Calculated properties

Bi₂Sb₂Se₃Te₃ in R3̄m, R3̄m ordered phase, 0% dissimilar pairs | vdW-DF-C09 | theoretical energy gap 0.26 eV
BaMgF₂ in R3̄m | DFT-LDA | volume 22.1 A^3/atom
HfZr₂N in Cmc2₁, biaxial ε_∥ = -4.5%, (010) plane | PET-OMat-S (machine-learned potential) | strain energy 54.45 meV per atom | average in-plane stress (σ_xx + σ_yy)/2 (tensile > 0) -11.95 GPa
ZrMoS₂Te₂ in P6̄m2 | r2SCAN+rVV10 | DOS near E_F (about ±0.2 eV) 0.586 states/eV per atom
VW3Se8 in Pmm2, -1% biaxial strain in the (010) plane | HSE06+D3(BJ) | theoretical energy gap 0.00 eV
In₆GaAs₆Sb in R3m, biaxial ε_∥ = +1.2%, (0001) plane | r2SCAN meta-GGA | volume 29.1 A^3/atom
PtAl₅ in P3̄m1 | EAM (force field) (remark: doubtful: it relaxed to a cell whose proportions differ from the given one's by over 8%) | G_Hill 36.12 GPa | aggregate Young's modulus Y (VRH) 95.95 GPa | elastic stiffness constant C11 172.2 GPa | elastic stiffness constant C12 86.62 GPa | elastic stiffness constant C13 65.00 GPa | elastic stiffness constant C33 102.1 GPa
GeBi2Te4 in R-3m, R-3m order with 20% unlike pairs | r2SCAN+rVV10 | formation energy per atom -0.18 eV atom⁻¹ [experimental value: GeBi2Te4 (alloy, R-3m): formation enthalpy -114 kJ/mol (quantitative DTA)]